We ran HSE06+D3 on rhombohedral AsAt3 (No. 148) (external pressure of 3 GPa) and found that its lowest zone-center optical phonon frequency (negative if imaginary) is 38.00 cm⁻¹.
We ran PBEsol on monoclinic InB3P2As2 (No. 8) and found that its cell volume per atom is 15.5 Å^3/atom.
When trigonal Ti2PtS4Se2 (No. 156) is calculated with rVV10, the B_0 is 42 GPa.
We ran PBEsol on rhombohedral CsZnCdBO3Cl2 (No. 146) and found that its cell volume per atom is 24.5 Å^3/atom.
When B2 VRu (No. 221) (-1% biaxial strain parallel to (111)) is calculated with SCAN+rVV10, the DOS within ~0.2 eV of E_F is 1.428 states/eV per atom, the ⟨v_F⟩ is 3.319 10⁵ m/s, the ΔE vs. the undeformed cell is 2.716 meV per atom and the mean in-plane stress (negative in compression) is -3.228 GPa.
When triclinic Ag2CdZn3Al2S8 (No. 1) is calculated with PBEsol, the aggregate shear-wave velocity V_S is 2.449 km/s and the θ_D^el is 298.8 K.
When tetragonal VPd2Pt (No. 123) (-1.6% biaxial strain parallel to (100)) is calculated with LDA, the DOS within ~0.2 eV of E_F is 1.115 states/eV per atom, the ⟨v_F⟩ is 2.259 10⁵ m/s, the spin polarisation of the electronic states near the Fermi level is 84.92 % and the maximum atom-resolved spin moment is 1.187 Bohr magnetons.
When CsNaLiSb (R3m) is calculated with PET-OMAD-S+D3(BJ) (machine-learned potential), the elastic stiffness constant C44 is 1.39 GPa and the ν_VRH is 0.317.
When Y2MnCo2 (Immm) is calculated with HISS (remark: doubtful: it relaxed to a cell whose proportions differ from the given one's by over 8%), the computed band-gap energy is 0.00 eV.
When cubic cadmium fluoride (uniaxial strain ∥ [111]: -2.25%) is calculated with GW (G0W0 from HSE06), the computed direct gap E_g,dir is 7.164 eV. Experiment gives unstrained CdF2 (Fm-3m) a smallest direct gap of 8.4 eV.
We ran OFR2 on rhombohedral Sn2Si2Ge (No. 160) (uniaxial strain ∥ [0001]: -0.8%) and found that its DOS within ~0.2 eV of E_F is 0.030 states/eV per atom.
We ran SevenNet-l3i5 (machine-learned potential) on cubic Hf3TaCN3 (No. 221) and found that its Voigt–Reuss–Hill shear modulus is 128.3 GPa, its Hill-averaged Young's modulus is 333.8 GPa, its elastic stiffness constant C11 is 533.4 GPa, its elastic stiffness constant C12 is 153.2 GPa, its elastic stiffness constant C44 is 98.09 GPa and its ν_VRH is 0.301.